First-principles data

DFT-r2SCAN run on chalcopyrite MgSiSb2 finished: elastic stiffness coefficient c33 = 60.49 GPa, elastic stiffness coefficient c44 = 32.09 GPa, Poisson's ratio (Voigt–Reuss–Hill average) = 0.297, v_L (polycrystal) = 4.423 km s⁻¹, S-wave velocity of the polycrystalline material = 2.377 km s⁻¹, Θ_D (elastic) = 253.5 K
r2SCAN+SOC run on B19 VPt (Pmma), ε_[010] = -1.6%, uniaxial finished: volume per atom = 13.9 Å³ per atom [measured: unstrained VPt (P4/mmm): volume 14.08 Å³/atom (diffraction)]
DFT-r2SCAN run on Cd1 Na1 O2 Rb1 (C2/m) finished: highest Gamma-point phonon wavenumber of the calculated cell = 494.0 cm-1
DFT-r2SCAN run on Hf2 S10 Sn3 (P-3m1) (remark: doubtful: it includes the strain energy of another functional's geometry) finished: E_form = -1.04 eV/atom
DFT-HSE06 run on As2 Ca3 P1 Rb1 Zn1 (Pmm2) finished: E_form = -0.83 eV/atom
DFT-HSE06 run on GdSiO (C2/m) finished: calculated band-gap energy = 1.11 eV
DFT-PBEsol run on wurtzite ZnSe (P63mc) finished: calculated direct band gap = 1.286 eV [measured: band gap 2.79 eV (hexagonal)]
DFT-r2SCAN run on Ca2Pd3As (R-3m) (remark: without LO-TO splitting) finished: maximum zone-center phonon frequency (no LO-TO splitting) = 234 cm-1
DFT-PBEsol run on pseudocubic Si3P4 (P-43m) finished: volume per atom = 18.2 Å³ per atom
DFT-HSE06 run on CdHgBe2Te4 (P3m1) finished: lowest q = 0 optical phonon frequency ν_opt (minus sign if imaginary) = 21.97 cm-1
vdW-DF3-opt2 run on Au1 Hf2 W1 (P4/mmm) finished: E_form = -0.31 eV/atom
DFT-r2SCAN run on Cd2 Hg1 S2 Te1 (P3m1) finished: lowest q = 0 optical phonon frequency ν_opt (minus sign if imaginary) = 19.87 cm-1
DFT-r2SCAN run on SrCa2In2As4 (C2/m) finished: volume per atom = 29.2 Å³ per atom
DFT (LDA) run on In2 Pt3 S2 (R-3m), at the lattice parameters of Rh3In2S2 finished: D(E) averaged from about 0.2 eV below to about 0.2 eV above E_F = 0.449 states/eV per atom
DFT-HSE06 run on C1 Mo3 N3 Ti1 (P3m1) finished: calculated band-gap energy = 0.00 eV
DFT-PBEsol run on P1 Sr1 Y2 (R-3m) finished: ⟨ρλ⟩ (orientational average) = 22.14 10⁻¹⁶ Ω m², (ρλ)_ab = 17.75 10⁻¹⁶ Ω m², (ρλ)_c = 43.86 10⁻¹⁶ Ω m², Poisson's ratio (Voigt–Reuss–Hill average) = 0.296, v_L (polycrystal) = 3.719 km s⁻¹, S-wave velocity of the polycrystalline material = 2.001 km s⁻¹
HSEsol run on Co1 Pt1 (Pmma) (remark: doubtful: the run may have ended in a false, metastable or unconverged electronic or spin state) finished: lowest q = 0 optical phonon frequency ν_opt (minus sign if imaginary) = -157.3 cm-1
DFT (LDA) run on Ag1 Al2 Co4 Cu1 (Cmmm) finished: D(E) averaged from about 0.4 eV below to about 0.4 eV above E_F = 1.336 states/eV per atom, spin polarization ratio near the Fermi energy = -65.97 %, largest single-site spin moment (m_max) = 1.007 μ_B
r2SCAN+D3(BJ) run on YSeI (Pmmn), -3% biaxial strain in the (001) plane finished: volume per atom = 34.8 Å³ per atom
DFT-PBEsol run on hcp titanium finished: volume per atom = 16.6 Å³ per atom [measured: volume 17.64 Å³/atom (diffraction)]
AM05 run on Cd1 Mg3 Zn4 Zr4 (I4mm) finished: D(E) averaged from about 0.4 eV below to about 0.4 eV above E_F = 0.577 states/eV per atom
optB88-vdW run on As1 Au1 Ca1 (P-6m2), ε_[1-100] = +1.5%, uniaxial finished: volume per atom = 23.1 Å³ per atom
DFT-r2SCAN run on In4 N2 P1 Sb1 (Pm) finished: mean bond length at the N site for 4-fold coordination = 2.220 Å, mean bond length at the P site for 4-fold coordination = 2.566 Å
DFT-PBEsol run on Al1 Au1 S2 (P42/m) finished: calculated band-gap energy = 2.83 eV